tetragonal barium tetrafluoroborate in I4/m by HSE06 -> computed least direct gap 10.11 eV
rhombohedral MoCaN2 in R-3m by a learned potential, which relaxed it where DFT didn't -> volume, as a learned potential alone relaxes it 11.39 Å³ per atom, formation energy, as a learned potential alone relaxes it -0.769 eV per atom, energy above rivals, as a learned potential alone relaxes it 169 meV per atom
Th2Si(P2O7)3 in P-3c1 by r2SCAN, of the electrons alone, at long wavelengths -> refractive index 1.585, birefringence 0.028
rhombohedral Sc2LiH3O2 in R3m by r2SCAN, of the electrons alone, at long wavelengths -> refractive index 2.533, birefringence 0.283
BaSr2 in I4/mmm by PBEsol with the coupling to phonons -> Sommerfeld coefficient γ 9.03 mJ/(mol K²)
tetragonal Bi2Nb3 in I4/mmm by linear response in PBEsol -> electron-phonon coupling λ 0.55
trigonal Zn2SrP2 in P-3m1, carriers: both by full matrix elements in PBEsol, on HSE06's bands -> electron mobility from full matrix elements 130 cm²/(V s), hole mobility from full matrix elements 170 cm²/(V s)
monoclinic bismuth disulfide in C2/m by r2SCAN+D4 -> formation energy -0.36 eV/atom
NaGe2HO in P-3m1 by r2SCAN+rVV10 -> volume 16.9 Å³/atom
rhombohedral Na3SbSeS3 in R3m by r²SCAN -> volume 24.0 Å³/atom
LiVPO4 in P4122 by harmonic phonons (r2SCAN+U, with PBEsol+U's Born charges) -> lowest optical phonon at Γ (negative if imaginary) by r2SCAN+U 154 cm⁻¹, highest phonon at Γ without the LO shift by r2SCAN+U 1045 cm⁻¹, lowest phonon among the waves that double the cell (negative if imaginary) by r2SCAN+U 92 cm⁻¹, most imaginary phonon (negative, or 0 if there is none) by r2SCAN+U 0 cm⁻¹, top of the phonon spectrum by r2SCAN+U 1126 cm⁻¹, mean phonon frequency by r2SCAN+U 479 cm⁻¹
cubic HgGe3Te4 in Pm-3m by r2SCAN+rVV10 -> magnetic moment 0.00 μB/atom
Sr2Mg14Cd3 in R-3m, pH: 7 by a Pourbaix diagram (r2SCAN, with tabulated energies of ions and oxides) -> driving force to decompose in water at pH 7 and 0 V 3.61 eV per atom, share of its atoms other than O and H that dissolve or leave as gas at pH 7 and 0 V 100 %, volume of the solids with oxygen that it turns into at pH 7 and 0 V, over its own 0.0
orthorhombic SrSbS2Cl in Pnma by r²SCAN -> density 3.82 g/cm³, energy above competing phases 36 meV/atom, cohesive energy 3.79 eV/atom
orthorhombic VNi2Tl2S4 in C222 by PBEsol -> density 6.63 g/cm³, states at Fermi level 0.75 per eV per atom
orthorhombic iridium monophosphide in Pnma by r²SCAN -> density 12.87 g/cm³, energy above competing phases 202 meV/atom, cohesive energy 5.70 eV/atom, states at Fermi level 0.33 per eV per atom